Computed values

According to RPBE, antifluorite Li2Te has a calculated band gap of 2.7 eV. At the SevenNet-0 (machine-learned potential) level, Pt2WGa (Fm-3m) shows a volume of 16 Å³/atom. At the PET-OMAD-S (machine-learned potential) level, Sn7Pt3 (Im-3m, #229) shows a lowest optical phonon at the zone centre (negative if imaginary) of 17.67 cm⁻¹. According to MACE-MPA-0 (machine-learned potential), TaHf (Cmmm, #65) (remark: doubtful: it relaxed to a cell whose proportions differ from the given one's by over 8%) has a formation energy of 0.1 eV/atom. According to DFT-PBE, Y2Ba3S6 (I4/mmm, #139) has a formation energy of -2.1 eV/atom. According to DFT-PBE, cubic Laves phase Co2Zr (AFM stacking of FM (001) layers) has a magnetic moment of 0.0 μB/atom. According to PBEsol+D3(BJ), CuPt-ordered InGaSb2 (R3m) (remark: doubtful) has a density of states within about 0.2 eV of the Fermi level of 0.024 states/eV per atom. According to DFT-PBEsol, GeBi2Sb2Te7 (P3m1, #156) (strained +1.5% in shear between [1-100] and [0001]) has a calculated band gap of 0.3 eV. According to PBE+U, InCo2AsO6 (R3, #146) has a volume of 11 Å³/atom. At the MEAM (force field) level, CoTi (Pm-3m, #221) (-4.5% biaxial strain parallel to (001), zero out-of-plane strain) (remark: not the ground state) shows an energy relative to the unstrained cell of 72.29 meV/atom and a mean in-plane stress, positive in tension of -22.76 GPa. Measurements on Bi2Sr4O (I4/mmm) find a = 4.995 Å (single crystal, 298 K, single-crystal X-ray diffraction). According to DFT-r2SCAN, Bi2Sr4O (I4/mmm, #139) has a lattice constant a of 5.030 Å, a lattice constant c of 17.55 Å, a density of 5.866 g/cm³ and a mean distance to the nearest neighbour of 2.889 Å. At the DFT-PBEsol level, Ga8P3NAs4 (R3m, #160) (+1.5% biaxial strain parallel to (0001), zero out-of-plane strain) shows a mean distance to the nearest neighbour of 2.280 Å, a shortest distance from As to its first shell of neighbours of 2.400 Å and a longest distance from As to its first shell of neighbours of 2.487 Å.